formula  symmetry  case  theory  remark  highest-frequency Γ mode without LO–TO splitting [cm-1]  measured
InPOF5  #12  -  SevenNet-0 (machine-learned potential)  without LO-TO splitting  861  -
CuAu-ordered InGaP2  P-4m2  -  PET-MAD-S 1.6 (machine-learned potential)  without LO-TO splitting  341  InGaP2 (alloy, F-43m): highest zone-centre phonon = 372 cm⁻¹ (infrared transmission)
Sn2PbSi  #115  on the lattice of Sn2GeSi  DFT-LDA  without LO-TO splitting  374  -
wurtzite GaP  #186  -  GGA-PBEsol  without LO-TO splitting  368  GaP (zinc blende, F-43m): highest zone-centre phonon = 367.3 cm⁻¹ (300 K, Raman scattering)